Formula, Symmetry, Case, Method, Atomic volume [Å³/atom], measured
cubic GaNiGe, F-43m, -, r²SCAN, 14.8, -
rhombohedral YTlO3, R3c, -, HSE06, 14.4, -
hexagonal Ni3MnGe2, P63/mmc, -, r²SCAN, 12.4, -
monoclinic Al2Ca6O, C2/m, -, r2SCAN+rVV10, 26.4, -
tetragonal Cd23Mg8SrSe32, P-42m, -, HSEsol, 27.8, -
ZrSeS2, P21/m, -, HSE06+D3, 21.0, -
rhombohedral Pr2AsSe, R-3m, spin-restricted, r²SCAN, 27.9, -
cubic Fe13Ge3, Pm-3m, -, r²SCAN, 12.0, -
monoclinic scandium orthovanadate, P2/c, -, r2SCAN+U, 10.2, "ScVO4 (I41/amd): volume 11.79 Å³/atom (296 K, diffraction)"
tetragonal InZn2AgPo4, I-4, spin-restricted, HSE06, 34.6, -
Sm2Ge2O7, C2/m, -, r²SCAN, 14.8, -
triclinic Cu3Y7Te12, P1, -, r2SCAN+rVV10, 30.6, -
orthorhombic Mn2DySiC, Cmcm, -, r²SCAN, 14.0, -
Zr4Cu2O, Fd-3m, -, r2SCAN+rVV10, 16.3, -
rhombohedral YB, R-3m, -, r2SCAN+rVV10, 17.1, -
trigonal FeMnGe, P-3m1, -, r²SCAN, 13.1, -